Computed values

When WC (tungsten carbide) in P63mc (with the lattice vectors of WN) is calculated with PET-MAD-S 1.6 (machine-learned potential), the C44 is 6.01 GPa and the Poisson's ratio (Voigt–Reuss–Hill average) is 0.411. In experiments on unstrained WC (hexagonal, P-6m2), the Poisson's ratio is 0.22. We ran DFT-PBEsol on CuHf in Pm-3m and found that its C44 is 46.58 GPa, its maximum site-projected spin moment is 0.169 μB, its Poisson's ratio (Voigt–Reuss–Hill average) is 0.405, its longitudinal wave speed cL in a polycrystal is 3.778 km s⁻¹, its transverse wave speed cT in a polycrystalline solid is 1.509 km s⁻¹ and its ΘD (elastic) is 200.7 K. We ran MACE-MPA-0 (machine-learned potential) on chalcopyrite silver gallium selenide in I-42d and found that its C44 is 20.55 GPa, its Poisson's ratio (Voigt–Reuss–Hill average) is 0.347, its longitudinal wave speed cL in a polycrystal is 3.532 km s⁻¹, its transverse wave speed cT in a polycrystalline solid is 1.710 km s⁻¹ and its ΘD (elastic) is 193.5 K. When it is measured, the C44 is 21.2 GPa (inelastic neutron scattering) and the Debye temperature is 156 K (chalcopyrite). When Ba2PTaO6 in P4/mmm is calculated with SevenNet-0 (machine-learned potential) (remark: doubtful: it relaxed to a cell whose proportions differ from the given one's by over 8%), the C44 is 47.67 GPa, the Poisson's ratio (Voigt–Reuss–Hill average) is 0.274, the longitudinal wave speed cL in a polycrystal is 5.001 km s⁻¹, the transverse wave speed cT in a polycrystalline solid is 2.791 km s⁻¹ and the ΘD (elastic) is 377.8 K. We ran PET-MAD-S 1.6 (machine-learned potential) on ZnLa4HgSe8 in I-4 and found that its C44 is 14.41 GPa. We ran SevenNet-0 (machine-learned potential) on Mg2ZrGeO6 in R3 and found that its C44 is 63.31 GPa, its Poisson's ratio (Voigt–Reuss–Hill average) is 0.284, its longitudinal wave speed cL in a polycrystal is 7.062 km s⁻¹, its transverse wave speed cT in a polycrystalline solid is 3.877 km s⁻¹ and its ΘD (elastic) is 578.4 K. When GaNbC2 in P3m1 is calculated with PET-OMAD-S (machine-learned potential), the C44 is 35.42 GPa, the Poisson's ratio (Voigt–Reuss–Hill average) is 0.363, the longitudinal wave speed cL in a polycrystal is 6.121 km s⁻¹, the transverse wave speed cT in a polycrystalline solid is 2.838 km s⁻¹ and the ΘD (elastic) is 401.1 K. When PtCo3Si4 in R3 is calculated with PET-OMat-S (machine-learned potential), the C44 is 70.82 GPa.